[PBEsol] Li2TiF6 (P-31m), +3.38% shear strain between [0001] and [1-100] (remark: without LO-TO splitting): top zone-centre optical mode = 593 1/cm
[SevenNet-l3i5 (machine-learned potential)] Ca2YAgSe4 (P2/m): bulk elastic modulus = 53 GPa
[SevenNet-0+D3(BJ) (machine-learned potential)] monoclinic Ga2In2S3Te (Cm): E_f = -0.6 eV atom⁻¹
[HSE06] LiZnP (F-43m), -3% biaxial strain in the (111) plane, other dimensions held: calculated band gap = 1.8 eV [lab value: unstrained LiZnP (F-43m): band gap 2.04 eV (optical measurement at room temperature)]